Within HSE06@PBE, trigonal ordered Mg0.5Cd0.25Zn0.25O (P3m1, #156) (+2% biaxial strain in the (11-20) plane, other dimensions held) is found to have a calculated smallest direct gap of 2.333 eV.

tetragonal Ba2InO6Ta (P4/mmm, #123) was studied in r2SCAN+rVV10, where its calculated smallest direct gap equals 2.377 eV.

Within DFT (PBEsol), RhCo (P-6m2) (+1.2% biaxial strain in the (10-10) plane) is found to have a lowest optical phonon at the zone centre (negative if imaginary) of 154.2 cm⁻¹.

monoclinic N3Nb2V (C2/m, #12) was studied in DFT (PBEsol), where its formation energy equals -1.16 eV/atom.

Within DFT (PBEsol), monoclinic GaInN3Sc (Cm, #8) (+1.6% biaxial strain in the (100) plane) is found to have a volume of 13.8 Å³/atom.

monoclinic ordered Ge0.25Si0.75O2 (C2/m, #12) (+0.75% biaxial strain in the (100) plane) was studied in rigid-ion Morse (force field), where its volume equals 8.7 Å³/atom.

AlN (P-6m2) was studied in AM05 (remark: doubtful: it includes the strain energy of another functional's geometry), where its energy relative to the zinc blende structure equals 734.7 meV/atom.

Within PBE0, cubic O2Ti (Fd-3m, #227) is found to have a calculated band gap of 5.41 eV. Experimentally, O2Ti (phase not stated) has a band gap of 3.0 eV (bulk).

tetragonal AgCuTiW (P4mm, #99) was studied in LAK (remark: doubtful: it includes the strain energy of another functional's geometry), where its formation energy equals 0.39 eV/atom.

Within DFT (PBEsol), tetragonal ordered Sr0.5Ca0.5ZrO3 (P4/mmm, #123) is found to have a formation energy of -3.29 eV/atom.

hexagonal ordered Ba0.5Sr0.5MnO3 (P-6m2, #187) (spins ferromagnetic) was studied in r2SCAN meta-GGA, where its volume equals 13.1 Å³/atom.

LiNbS2 (P3m1) was studied in SevenNet-0 (machine-learned potential), where its bulk modulus equals 69 GPa.

tetragonal LuO4Ta (P-4m2, #115) was studied in DFT (PBEsol), where its lattice constant a equals 3.538 Å, its lattice constant c equals 5.297 Å, its density equals 10.51 g/cm³, its mean distance to the nearest neighbour equals 2.073 Å, its shortest distance from Ta to its first shell of neighbours equals 2.008 Å and its longest distance from Ta to its first shell of neighbours equals 2.008 Å. In experiments on LuO4Ta (phase not stated), the density is 9.75 g/cm³.

Within r2SCAN meta-GGA, NbWAl6 (P4/mmm) is found to have a lowest optical phonon at the zone centre (negative if imaginary) of 125.6 cm⁻¹.

Within HSE06 hybrid DFT, tetragonal F4H4NSc (I4/mcm, #140) (at 2 GPa) is found to have a calculated smallest direct gap of 8.302 eV.

Within r2SCAN meta-GGA, a sheet of CdF2 (+0.8% uniaxial strain along a shortest lattice vector) (remark: without LO-TO splitting) is found to have a highest zone-center phonon frequency of 323 cm-1.

monoclinic InN6Sc5 (P2/m, #10) was studied in DFT (PBEsol), where its lattice constant a equals 5.509 Å, its lattice constant b equals 3.185 Å, its lattice constant c equals 7.779 Å, its density equals 5.154 g/cm³, its mean distance to the nearest neighbour equals 2.224 Å and its β of the conventional cell equals 90.31 °.

Within DFT (PBE), hexagonal N8Pb3Si3 (P-6, #174) (remark: doubtful: it includes the strain energy of another functional's geometry) is found to have a formation energy of 0.17 eV/atom.

Within SevenNet-l3i5 (machine-learned potential), covellite CuS (P63/mmc, #194) (at 2.5 GPa) is found to have a volume of 16.6 Å³/atom. In experiments on CuS (P63/mmc) at ambient pressure, the volume is 17.01 Å³/atom (diffraction).

Pd2Ni2SnSi3 (Pm) was studied in PET-OMat-S (machine-learned potential), where its shear modulus (Hill average) equals 46.21 GPa and its Young's modulus (Hill average) equals 124.2 GPa.

Within MACE-MPA-0 (machine-learned potential), tetragonal IIn3O4 (P4/mmm, #123) is found to have a formation energy of -1.27 eV/atom.

hexagonal ReSnTe4 (P-6m2, #187) was studied in rev-vdW-DF2, where its density of states within about 0.2 eV of the Fermi level equals 0.719 states/eV per atom.

Within DFT (PBE), cubic BaO3Ti (Pm-3m, #221) (at 1.5 GPa) is found to have a mean electron effective mass of 0.60 m_e. When BaO3Ti (P4mm) is measured, the electron mass is 6.5 m_e (n-type).

tetragonal Ba3O9Ti2Zr (P4mm, #99) (-0.5% uniaxial strain along [001]) was studied in DFT (PBEsol), where its energy relative to the unstrained cell equals 0.156 meV/atom and its uniaxial stress, positive in tension equals -0.698 GPa.